Computed values

## ZrTiMo2N4 (Pmmm, no. 47)
hybrid DFT (HSE06) results
remark: doubtful: it includes the strain energy of another functional's geometry
formation energy: -0.90 eV per atom

## Ga5PN3Sb (Imm2, no. 44)
PET-OMat-S (machine-learned potential) results
remark: doubtful: it relaxed to a cell whose proportions differ from the given one's by over 8%
volume: 16.3 Å³ per atom

## TaVCr4Ga2 (I4/mmm, no. 139)
DFT (PBEsol) results
remark: doubtful
elastic constant C13: 148.8 GPa
elastic constant C33: 276.0 GPa
elastic constant C44: 133.3 GPa
largest spin moment on one atom: 1.199 μB
Poisson's ratio (Hill average): 0.277
longitudinal speed of sound in a polycrystal: 5.726 km/s

## Sc3InN4 (Pmmm), -1.2% biaxial strain in the (010) plane
DFT (r2SCAN) results
volume: 11.6 Å³ per atom

## RuPtAl2 (P4/mmm, no. 123)
HSEsol results
lowest optical phonon at the zone centre (negative if imaginary): 148.1 cm⁻¹

## zinc silicon nitride (R3m, no. 160)
DFT-LDA results
elastic constant C13: 106.7 GPa
elastic constant C33: 401.9 GPa
elastic constant C44: 76.36 GPa
Poisson's ratio (Hill average): 0.295
longitudinal speed of sound in a polycrystal: 8.065 km/s
transverse speed of sound in a polycrystal: 4.347 km/s

## Be2CuAlS4 (I-42m, no. 121)
PET-MAD-S 1.6 (machine-learned potential) results
formation energy: -1.10 eV per atom

## BaZnTe2O7 (Ama2, no. 40), at a pressure of 5 GPa
DFT (PBEsol) results
remark: without LO-TO splitting
highest zone-center phonon frequency: 782 cm⁻¹

## zinc metagermanate (Amm2, no. 38), uniaxial ε_[010] = +3%, ε⊥ = 0
mTASK results
computed smallest direct gap: 3.079 eV

## Ir3Rh (P4/mmm, no. 123)
PBEsol+DMFT results
largest lasting moment of a d shell in the paramagnet: 0.092 μB
largest instantaneous moment of a d shell: 1.287 μB
mass enhancement of the quasiparticles: 1.052

## Mg2Sb2S4BrCl (Cm, no. 8)
mBEEF results
remark: doubtful
mean electron effective mass: 0.48 electron masses

## Sr2NiCuAs2 (P-6m2, no. 187)
hybrid DFT (HSE06) results
density of states within about 0.2 eV of the Fermi level: 0.199 states/eV per atom
shear modulus (Hill average): 37.03 GPa
Young's modulus (Hill average): 93.63 GPa
elastic constant C11: 132.6 GPa
elastic constant C12: 63.41 GPa
elastic constant C13: 29.66 GPa

## aluminium nitride, -3.6% equibiaxial strain in (10-10)
TPSSh results
computed smallest direct gap: 5.294 eV
expt.: unstrained AlN (2H, P63mc): band gap = 6.2 eV (300 K)

## Zn2GeTe4 (I-42m, no. 121), uniaxially strained by -0.75% along [100]
DFT (PBEsol) results
energy relative to the unstrained cell: 0.168 meV/atom
uniaxial stress, positive in tension: -0.241 GPa

## N (P63/mmc), +4.5% uniaxial strain along [11-20]
r2SCAN+D3(BJ) results
energy relative to the unstrained cell: -0.251 meV/atom
uniaxial stress, positive in tension: 0.159 GPa

## IrPt4 (I4/m, no. 87)
DFT-LDA results
formation energy: 0.05 eV per atom

## dimagnesium silicate (Cmc2_1, no. 36), at a pressure of 5 GPa
MACE-MPA-0 (machine-learned potential) results
volume: 8.8 Å³ per atom
expt.: Mg2SiO4 (Pnma) at ambient pressure: volume = 10.37 Å³/atom (298 K, diffraction)

## CsSnCO3F (P-6m2)
HSE06+BSE results
refractive index at 589 nm with excitons: 2.212

## Tl3NbSe4 (I-43m, no. 217)
hybrid DFT (HSE06) results
volume: 32.0 Å³ per atom

## MgCd2Se2Te (Cmc2_1, no. 36)
DFT (r2SCAN) results
formation energy: -0.91 eV per atom

## Nb2W2MoC5 (P3m1, no. 156)
DFT (PBEsol) results
lowest optical phonon at the zone centre (negative if imaginary): 95.56 cm⁻¹
resistivity from phonons at 300 K (in the basal plane): 24.82 μΩ cm
resistivity from phonons at 300 K (along c): 99.22 μΩ cm
electron-phonon coupling constant λ: 0.562
electrons' mean free path at 300 K: 4.665 nm

## MnCo2Ge (Fm-3m, no. 225)
hybrid DFT (HSE06) results
density of states within about 0.2 eV of the Fermi level: 0.480 states/eV per atom
spin polarisation near the Fermi level: -30.94 %
largest spin moment on one atom: 3.660 μB
expt.: ordered moment = 3.25 μB (for Mn, XMCD)

## Ti2NbGe2Si4 (C222, no. 21)
revTPSS results
volume: 14.4 Å³ per atom

## Au2InScSe3S (P1)
DFT (r2SCAN) results
lowest optical phonon at the zone centre (negative if imaginary): 43.05 cm⁻¹
mean electronic relative permittivity: 8.857
long-wavelength refractive index (mean over directions): 2.976